| formula | space group | case | theory | remark | result | lab value |
|---|---|---|---|---|---|---|
| HP1-SiS2 | - | +2.4% [010] uniaxial strain, lateral dimensions fixed | r2SCAN+D3(BJ) | - | calculated smallest valence-to-conduction band gap at the same k-point 3.710 eV | - |
| Cd3GeI8 | R-3m | +0.5% isotropic strain within the (0001) plane | LDA | - | calculated smallest valence-to-conduction band gap at the same k-point 1.980 eV | - |
| monoclinic ZrO2 | P21/c | - | GLLB-SC | - | calculated smallest valence-to-conduction band gap at the same k-point 6.686 eV | smallest direct gap 5.3 eV (monoclinic, electron energy loss spectroscopy) |
| CdPbSSe | P3m1 | - | AK13 | - | calculated smallest valence-to-conduction band gap at the same k-point 2.165 eV | - |
| Sn2PtS4Se2 | C2/m | +0.5% biaxial strain in the (100) plane | HSE06+D3(BJ) | - | calculated smallest valence-to-conduction band gap at the same k-point 1.914 eV | - |
| Ag3AuSe2 | R32 | lattice parameters set to Ag3AuS2 values | LDA | - | calculated smallest valence-to-conduction band gap at the same k-point 1.140 eV | unstrained Ag3AuSe2 (I4132): band gap 0.9 eV (powder, diffuse reflectance) |
| Al3BP3Sb | Amm2 | - | RS-DDH | - | calculated smallest valence-to-conduction band gap at the same k-point 1.572 eV | - |
| In2B2AsBi3 | C2 | - | HSE06 | doubtful | calculated smallest valence-to-conduction band gap at the same k-point 0.356 eV | - |
| CIN | R3m | pressurized to 1 GPa | HSE06+D3 | - | calculated smallest valence-to-conduction band gap at the same k-point 5.737 eV | - |
| MgZn3O4 | I4/mmm | - | HSE06 | - | calculated smallest valence-to-conduction band gap at the same k-point 4.278 eV | Mg0.25Zn0.75O (alloy, wurtzite, P63mc): band gap 3.8 eV (film, 300 K, optical absorption) |
| K3F2Br | Immm | uniaxial [100] strain of +4.5% | LDA | - | calculated smallest valence-to-conduction band gap at the same k-point 4.257 eV | - |
| In3GaAlN5 | R3m | -1.5% biaxial strain in the (10-10) plane | B3LYP | - | calculated smallest valence-to-conduction band gap at the same k-point 1.638 eV; elastic strain energy 5.874 meV atom⁻¹; mean in-plane stress (negative in compression) -4.536 GPa | - |